DFT (PBEsol) predicts that ordered W0.5Mo0.5O3 in Pmm2, #25 (uniaxial [001] strain of +0.75%) (remark: doubtful: the gap is so narrow that the bands may be inverted) has a mean electron effective mass of 0.22 m_e.
PET-OMat-S (machine-learned potential) predicts that PtNiCo2 in C2/m, #12 has a formation energy of 0.0 eV/atom.
HSE06@PBE predicts that LuGa2AlO6 in Cm has a computed smallest direct gap of 5.075 eV.
When unstrained Au2P3 (C2/m) is measured, the volume is 18.77 Å³/atom (diffraction). PET-OMat-S (machine-learned potential) gives Au2P3 in C2/m, #12 (uniaxial [001] strain of +4.5%) a volume of 20 Å³/atom.
DFT (PBEsol) predicts that RbSr2AsI2 in P-6m2, #187 has an elastic constant C13 of 12.09 GPa, an elastic constant C33 of 46.72 GPa and an elastic constant C44 of 14.23 GPa.
CHGNet 0.3.0 (machine-learned potential) gives VNbO4 in P-421m, #113 (biaxially strained by -2.4% in the (110) plane) a volume of 11 Å³/atom.
optB88-vdW predicts that ordered In0.5Ga0.5Se in R3m, #160 has a formation energy of -0.5 eV/atom.
EAM (force field) gives Co5Pt2Cu in P3m1, #156 an elastic constant C44 of 51.82 GPa, a Poisson's ratio (Hill average) of 0.374, a longitudinal speed of sound in a polycrystal of 4.455 km/s, a transverse speed of sound in a polycrystal of 1.999 km/s and an elastic Debye temperature of 293.0 K.